## orthorhombic ScCoAl₃ [Pnma]
r²SCAN results
L* (CIELAB colour): 74
a* value: -3
CIELAB b*: -4
CIELAB chroma C*: 5

## triclinic C₁₆H₁₁AgF₂N₃O₂P [P1̄]
r2SCAN+rVV10 results
hole effective mass at 9° from the b axis: 6.4 m_0
m_h at 12° to the (001) plane normal: 17 m_0
m_h* (9° from a*): 24 m_0

## orthorhombic Sc₃Pt [Pnma]
r²SCAN results
plasma frequency: 1.83 eV
rms Fermi velocity ⟨v_F²⟩^(1/2): 1.56 ×10⁵ m/s
figure of merit ρ_0λ: 25.8 ×10⁻¹⁶ Ω m²
smallest principal plasma frequency: 1.57 eV
ħω_p (max): 2.13 eV
product of bulk resistivity and mean free path (ρ_0λ) along the optimal axis: 18.7 ×10⁻¹⁶ Ω m²

## Y4NiGe8 [Pmm2]
r²SCAN results
elastic constant C44: 56.5 GPa
elastic constant C55: 63.3 GPa
elastic constant C66: 64.7 GPa

## monoclinic Cu₂HfTe₂Se [C2/m]
HSE results
theoretical E_g: 0.9 eV

## Tl9GdTe6 [I4/m]
r2SCAN+rVV10 results
elastic constant C11: 53.6 GPa
elastic constant C12: 21.1 GPa
elastic constant C13: 20.4 GPa
elastic constant C33: 44.2 GPa
elastic constant C44: 17.2 GPa
elastic constant C66: 16.1 GPa

## ZrIBr2 [Ama2]
r2SCAN+rVV10 results
mean Bader effective charge Q_B of Zr: 1.79 e
mean Bader effective charge Q_B of I: -0.53 e
mean Bader effective charge Q_B of Br: -0.63 e

## tetragonal Mg₅Rh₃ [I4/mmm]
r²SCAN results
imaginary part of the interband dielectric function at 0.5 eV: 84
imaginary part of the interband dielectric function at 0.75 eV: 46
imaginary part of the interband dielectric function at 1 eV: 30
imaginary part of the interband dielectric function at 1.25 eV: 26
imaginary part of the interband dielectric function at 1.5 eV: 23
imaginary part of the interband dielectric function at 2 eV: 13

## KCuScSe3 [P21/m]
HSE results
theoretical E_g: 0.0 eV

## monoclinic La₃Cu₂Si₄ [C2/m]
r²SCAN results
distance between the nearest copper and silicon atoms: 2.34 Å
distance between the nearest lanthanum and copper atoms: 3.17 Å
distance between the nearest lanthanum and silicon atoms: 3.21 Å

## TiAl3 [P63/mmc]
r²SCAN results
remark: metallic, and in good metals electrons carry most of the heat
electron thermal conductivity k_e at 300 K (WF law): 32 W/mK
ratio of bulk modulus to shear modulus: 1.49
longitudinal speed of sound: 7.92 km s⁻¹
transverse wave speed c_T: 4.72 km s⁻¹
Debye sound velocity v_D: 5.22 km s⁻¹
Debye temperature (Θ_D): 622 K
minimum lattice thermal conductivity: 1.5 W/mK
experimental value: TiAl3 (I4/mmm): Debye temperature 681 K (single crystal, 295 K, from elastic constants, ultrasonic velocities)

## tetragonal BaIrIn₆ [P4/mmm]
r²SCAN results
shear elastic modulus: 28.8 GPa
E-modulus: 74.7 GPa
Poisson coefficient: 0.29
crystal density: 8.06 g cm⁻³
inverse volume compressibility: 60.6 GPa
universal anisotropic index: 0.04

## monoclinic TlHgRu₂O₈ [C2/m]
r²SCAN results
magnitude of the Ru spin magnetic moment with spin-orbit coupling: 0.40 μ_B

## monoclinic GeN₂I₂ [C2/m]
r2SCAN+rVV10 results
E_hull: 26 meV/atom
cohesive energy per atom: 3.50 eV per atom
crystal density: 3.80 g cm⁻³
formation energy per atom including spin-orbit coupling: -0.180 eV per atom

## triclinic HgAuI₃ [P1̄]
r2SCAN+rVV10 results
formation energy: -0.2 eV per atom

## monoclinic KGdSiTe₄ [P2₁]
r2SCAN+rVV10 results
effective mass of electrons: 1.20 m_0

## orthorhombic Mn₂Ni₅Pt [Pbam]
r²SCAN results
μ_0M: 1.35 T
P(E_F): -32 %

## triclinic Ca₂MnCr₂O₈·2H₂O [P1̄]
HSE results
largest sphere-integrated Mn moment magnitude: 4.20 μ_B
largest sphere-integrated Cr moment magnitude: 0.78 μ_B

## rhombohedral La₃Ni₈In [R3m]
r²SCAN results
bulk modulus: 117 GPa

## triclinic SrAuF₆ [P1̄]
r²SCAN results
elastic constant C45: 0.2 GPa
elastic constant C46: -5.7 GPa
elastic constant C56: 15.4 GPa

## La2RuPN [P4/nmm]
r²SCAN results
imaginary part of the interband dielectric function at 0.5 eV: 30
imaginary part of the interband dielectric function at 0.75 eV: 25
imaginary part of the interband dielectric function at 1 eV: 21
imaginary part of the interband dielectric function at 1.25 eV: 20
imaginary part of the interband dielectric function at 1.5 eV: 13
imaginary part of the interband dielectric function at 2 eV: 8.5

## LaAu5Ge2 [Immm]
r²SCAN results
L* (CIELAB colour): 77
a* value: 4
CIELAB b*: 1
CIELAB chroma C*: 4

## Ca3ZrPd4 [P4/mmm]
r²SCAN results
plasma frequency: 3.92 eV
rms Fermi velocity ⟨v_F²⟩^(1/2): 5.30 ×10⁵ m/s
figure of merit ρ_0λ: 18.2 ×10⁻¹⁶ Ω m²
smallest principal plasma frequency: 2.61 eV
ħω_p (max): 4.43 eV
product of bulk resistivity and mean free path (ρ_0λ) along the optimal axis: 14.8 ×10⁻¹⁶ Ω m²

## La2IrPt [P-3m1]
r²SCAN results
mean atomic volume: 26 Å³/atom

## trigonal HfPdPt [P3̄m1]
r²SCAN results
450 nm reflectance: 50 %
550 nm reflectance: 47 %
633 nm reflectance: 46 %
650 nm reflectance: 47 %

## orthorhombic Mg₃AlSb₃ [Pnma]
r²SCAN results
electron effective mass along a: 0.30 m_0
electron effective mass along b: 0.42 m_0
conduction-band effective mass along c: 0.66 m_0

## tetragonal Na₂GaBSe₄ [I4̄]
r²SCAN results
effective mass of electrons: 0.27 m_0

## hexagonal BaAuAs [P6₃/mmc]
r2SCAN+rVV10 results
electric field gradient V_zz at Ba: -2.91 ×10²¹ V/m²
η_Q(Ba): 0.00
magnitude of the Ba quadrupole coupling constant: 16.6 MHz
highest NQR transition frequency for Ba: 8.30 MHz
electric field gradient V_zz at As: -18.6 ×10²¹ V/m²
η_Q(As): 0.00

## orthorhombic ScAg₅Zn₆ [Immm]
r²SCAN results
mean Bader effective charge Q_B of Sc: 1.48 e
mean Bader effective charge Q_B of Ag: -0.38 e
mean Bader effective charge Q_B of Zn: 0.07 e

## orthorhombic Mg₃Au₄In₄ [Immm]
r²SCAN results
formation energy: -0.4 eV per atom

## tetragonal PaAgSbN [P4/nmm]
r²SCAN results
450 nm reflectance: 52 %
550 nm reflectance: 51 %
633 nm reflectance: 52 %
650 nm reflectance: 51 %

## Ca2AuIn8 [P4/mmm]
r²SCAN results
imaginary part of the interband dielectric function at 0.5 eV: 103
imaginary part of the interband dielectric function at 0.75 eV: 90
imaginary part of the interband dielectric function at 1 eV: 53
imaginary part of the interband dielectric function at 1.25 eV: 45
imaginary part of the interband dielectric function at 1.5 eV: 39
imaginary part of the interband dielectric function at 2 eV: 18